Simulation summary

- Cd3Sc2O6 in R3m: GGA-PBE calculated min. direct gap 1.031 eV
- S in P3121: GW (G0W0@PBE) calculated min. direct gap 4.419 eV
- CdGeI4 in Pm, no. 6, uniaxial strain ε = -0.75% along [010]: PBEsol+D3(BJ) calculated min. direct gap 2.125 eV
- CSi3O8 in Cmmm, no. 65: GW (G0W0@PBE) calculated min. direct gap 4.146 eV
- Cd2SSe in P-4m2, no. 115: HSE06@PBE calculated min. direct gap 1.509 eV
- ScAlO3 in Cm: LAK calculated min. direct gap 3.773 eV
- 2H-CuGaO2 in P63/mmc: GW (G0W0@PBEsol) calculated min. direct gap 2.979 eV; vs measured: CuGaO2 (Pna21): band gap 1.47 eV (powder, diffuse reflectance absorption edge)
- SnSi2Ge3 in Imm2, no. 44, uniaxial strain ε = +1% along [001]: GW (G0W0@PBE) calculated min. direct gap 1.018 eV
- A-type Y2O3: r2SCAN meta-GGA calculated min. direct gap 5.061 eV; vs measured: Y2O3 (Ia-3): band gap 5.5 eV
- rutile-type CaBr2 in P42/mnm: HSE06@PBE calculated min. direct gap 5.686 eV
- spinel Ni2GeO4, alternating spin-up and spin-down (001) planes: PBE0 calculated min. direct gap 4.384 eV, highest spin moment of any atom 1.714 μB; vs measured: Ni2GeO4 (cubic, Fd-3m): ordered moment 2.2 μB (for Ni, 4.2 K)
- ScTaO4 in Cmmm, no. 65, -3% isotropic strain within the (100) plane: GGA-PBEsol calculated min. direct gap 2.485 eV